Task: estimate the rVV10 result for full-Heusler Cu$_{2}$MnIn.
Answer: m$_{spin}$(Mn) 3.56 μB

Q: What does vdW-DF-cx give for barium manganese fluoride (#36)?
A: The m$_{spin}$(Mn) is 4.08 μB.
Experiment gives it an ordered moment of 4.8 μB (for Mn, neutron diffraction).

Task: estimate the r2SCAN0 result for Mn$_{2}$ZnAs$_{2}$ (#164).
Answer: m$_{spin}$(Mn) 4.35 μB

Task: estimate the r2SCANh result for Mn7SiO12 (I41/acd).
Answer: m$_{spin}$(Mn) 4.22 μB

Task: estimate the RPBE result for MnGeO3 (Pbca).
Answer: m$_{spin}$(Mn) 4.13 μB
As measured, it has an ordered moment of 4.04 μB (orthopyroxene (enstatite type), for Mn, 4.2 K, second Mn sublattice, neutron diffraction).

Q: What does HSEsol give for hexagonal MnPtGa (P63/mmc)?
A: The m$_{spin}$(Mn) is 4.26 μB.

Q: What does RPBE give for CuMnO2 (C2/m)?
A: The m$_{spin}$(Mn) is 3.18 μB.
Experiment gives CuMnO2 (C2/m) an ordered moment of 3.03 μB (for Mn, 4 K, neutron powder diffraction).

Task: estimate the r2SCAN+D4 result for ScMn$_{2}$ Laves phase.
Answer: m$_{spin}$(Mn) 3.33 μB

Task: estimate the r2SCAN+D4 result for hauerite (MnS2) (Pa-3).
Answer: m$_{spin}$(Mn) 4.25 μB
As measured, MnS2 (Pa-3) has an ordered moment of 5 μB (pyrite, for Mn).

Q: What does r2SCANh give for olivine lithium manganese phosphate?
A: The m$_{spin}$(Mn) is 4.24 μB.
When it is measured, the ordered moment is 5.2 μB (olivine, for Mn, neutron diffraction).

Q: What does optB88-vdW give for cubic thallium manganese chloride?
A: The m$_{spin}$(Mn) is 4.22 μB.
Experiment gives TlMnCl3 (phase not stated) an ordered moment of 4.7 μB (for Mn, 4.2 K, neutron diffraction).

Q: What does vdW-DF3-opt2 give for D8₈ Mn$_{5}$Si$_{3}$?
A: The m$_{spin}$(Mn) is 2.29 μB.
Experimentally, it has an ordered moment of 2.3 μB (for Mn, the largest of the sites' moments).